Compound; Space group; Theory; Remark; Result; measured
AlSe; R3m; HSE06+D3; -; "theoretical Eg (direct) 3.06 eV; mass density 3.68 g/cm³; energy relative to competing phases 40 meV atom⁻¹"; -
NaSrBP2O8; Cc; HSE06; -; "theoretical Eg (direct) 7.17 eV; theoretical E_gap with SO coupling 7.12 eV"; -
BaIn2P2; P63/mmc; HSE06; -; theoretical Eg (direct) 0.79 eV; -
half-Heusler HfNiSn; F-43m; r²SCAN; -; theoretical Eg (direct) 1.40 eV; -
Sr3GeO5; P4/ncc; HSE06; -; "theoretical Eg (direct) 4.58 eV; theoretical E_gap with SO coupling 4.58 eV; mass density 4.80 g/cm³; energy relative to competing phases 3 meV atom⁻¹"; -
Pr3O4Br; Cmcm; HSE06; 4f levels left out; theoretical Eg (direct) 5.23 eV; -
LuNiO3 perovskite; P21/c; r2SCAN+U; -; theoretical Eg (direct) 0.56 eV; -
GeMoO4; C2/m; HSE06; -; "theoretical Eg (direct) 1.73 eV; mass density 6.38 g/cm³"; -
ordered ZnTe0.8Se0.2; I-4; HSE06; -; theoretical Eg (direct) 2.29 eV; -
Na4MgIn(PO4)3; R3c; HSE06; -; "theoretical Eg (direct) 5.74 eV; theoretical E_gap with SO coupling 5.74 eV; mass density 3.37 g/cm³; energy relative to competing phases 4 meV atom⁻¹"; -
TeO2; P212121; HSE06; -; "theoretical Eg (direct) 4.17 eV; theoretical E_gap with SO coupling 3.94 eV"; "TeO2 (alpha-TeO2 (paratellurite), P41212): smallest direct gap 3.79 eV (powder, diffuse reflectance spectroscopy); TeO2 (amorphous): optical gap 3.44 eV"
KAlTiO4; P31c; HSE06; -; theoretical Eg (direct) 6.01 eV; -
BaSrO2; R-3m; HSE06; -; "theoretical Eg (direct) 4.00 eV; theoretical E_gap with SO coupling 3.94 eV"; -
ZnTeO4; P2/c; HSE06; -; theoretical Eg (direct) 3.07 eV; -
SnV2O6; P42/mnm; HSE06; -; theoretical Eg (direct) 2.62 eV; -
ordered ZnTe0.25S0.75; Pmn21; HSE06; -; theoretical Eg (direct) 2.91 eV; -